Computed values

When Ba4PtI4 (C2/m) is calculated with r2SCAN+rVV10, the computed direct band gap is 0.31 eV and the computed electronic band gap Eg with SOC included is 0.18 eV.
When cubic BaSnO3 (Pm-3m) is calculated with LAK, the computed direct band gap is 2.17 eV. In the lab, it shows a smallest direct gap of 3.57 eV (cubic perovskite, single crystal, 300 K, STEM-EELS).
When Cs2Ce2HfS6 (C2/m, no. 12) is calculated with hybrid DFT (HSE06), the computed direct band gap is 2.81 eV.
We ran G0W0@r2SCAN, plus r2SCAN's shift by spin-orbit coupling on layered perovskite lanthanum dititanate (P21, no. 4) (structure relaxed at the r²SCAN level) and found that its computed direct band gap is 4.62 eV. In the lab, it shows a band gap of 3.8 eV (monoclinic perovskite).
We ran GW (G0W0@HSE06) on HgCd3O4 (Pmn21, no. 31) and found that its computed direct band gap is 1.05 eV.
We ran hybrid DFT (HSE06) on Cs3BiF7 (Cm, no. 8) and found that its computed direct band gap is 1.48 eV and its computed electronic band gap Eg with SOC included is 1.38 eV.
When ThOSe (P4/nmm) (on the r2SCAN structure) is calculated with G0W0@PBE, the computed direct band gap is 1.90 eV. As measured, it has a band gap of 1.65 eV (single crystal, single-crystal optical absorption).
We ran r2SCAN+U on MnSbO4 (I41md, no. 109) and found that its computed direct band gap is 0.36 eV and its computed electronic band gap Eg with SOC included is 0.26 eV.